According to PBEsol+D3(BJ), Ga<sub>2</sub>SSe<sub>2</sub> (I4<sub>1</sub>md) (remark: doubtful: it includes the strain energy of another functional's geometry) has a formation energy from the elements of -0.55 eV atom⁻¹. At the DFT (PBEsol) level, AgLi<sub>2</sub>Sb (F-43m) shows a computed band gap of 0.26 eV. According to PET-MAD-S 1.6 (machine-learned potential), Bi<sub>2</sub>HgAgSr<sub>2</sub> (P3m1) (2 + 2 superlattice) has a VRH shear modulus G of 16.36 GPa, a Hill-averaged Young's modulus of 42.56 GPa, a ν<sub>H</sub> of 0.301, a longitudinal wave velocity of the polycrystalline aggregate of 2.688 km/s, a transverse elastic wave velocity in the polycrystal of 1.435 km/s and a Debye temperature from elastic constants of 151.3 K. At the DFT (PBEsol) level, Al<sub>2</sub>NiCoTi (Pm) (1 + 1 superlattice) shows a density of states N(E) averaged over approximately E<sub>F</sub> ± 0.4 eV of 0.931 states/eV per atom, a spin polarization P close to the Fermi level of -9.82 % and a largest on-site spin moment of 0.641 μ_B. According to DFT (r2SCAN), Ir<sub>2</sub>VTa (P4/mmm) (2 + 2 superlattice) has a density of 17.30 g cm⁻³, a mean nearest-neighbour distance of 2.693 Å, a lattice parameter a of 2.817 Å, a lattice parameter c of 14.91 Å, an average distance between V and its 12 nearest neighbours of 2.703 Å and an average distance between Ta and its 12 nearest neighbours of 2.813 Å. At the hybrid DFT (HSE06) level, ordered Sr<sub>0.5</sub>Ca<sub>0.5</sub>GeN (P2<sub>1</sub>/m) (2 + 2 superlattice) shows a density of states N(E) averaged over approximately E<sub>F</sub> ± 0.4 eV of 0.157 states/eV per atom. According to DFT (r2SCAN), BiAu<sub>4</sub>In<sub>2</sub>Sb (Amm2) (2 + 2 superlattice) has a density of states N(E) averaged over approximately E<sub>F</sub> ± 0.4 eV of 0.372 states/eV per atom. At the SevenNet-0 (machine-learned potential) level, La2C2N4BrCl (P-1) (2 + 2 superlattice) shows a V/N of 16.8 Å3/atom. According to hybrid DFT (HSE06), Ca<sub>4</sub>Sr<sub>2</sub>SeTe<sub>5</sub> (C2/m) has a lattice parameter a of 7.861 Å, a b-axis length of 13.62 Å, a lattice parameter c of 7.856 Å, a density of 4.407 g cm⁻³, a mean nearest-neighbour distance of 3.142 Å and a lattice parameter β (conventional cell) of 109.5 deg. At the DFT (PBEsol) level, BaRbP (F-43m) shows a formation energy from the elements of -0.61 eV atom⁻¹. At the DFT-LDA level, Fe<sub>3</sub>Si (Pm-3n) shows a V/N of 10.5 Å3/atom. In experiments on Fe3Si (Fm-3m), the volume is 11.34 Å³/atom (diffraction). According to PET-OMAD-S (machine-learned potential), RhV<sub>2</sub> (C2/m) has a V/N of 13.1 Å3/atom. At the DFT (r2SCAN) level, ordered Mg<sub>0.75</sub>Zn<sub>0.25</sub>Se (P-43m) shows an electron band mass of 0.20 m₀. At the LAK level, CrTiNa<sub>2</sub>Se<sub>4</sub> (P2/m) shows a net spin moment of 0.50 Bohr magnetons per atom. According to MACE-MPA-0 (machine-learned potential), Mn4Co2SnSi (P-4m2) (1 + 1 superlattice) has a V/N of 12.3 Å3/atom. According to MS-B86bl, AgCO3 (R-3c) (remark: doubtful: it includes the strain energy of another functional's geometry) has a formation energy from the elements of -0.68 eV atom⁻¹.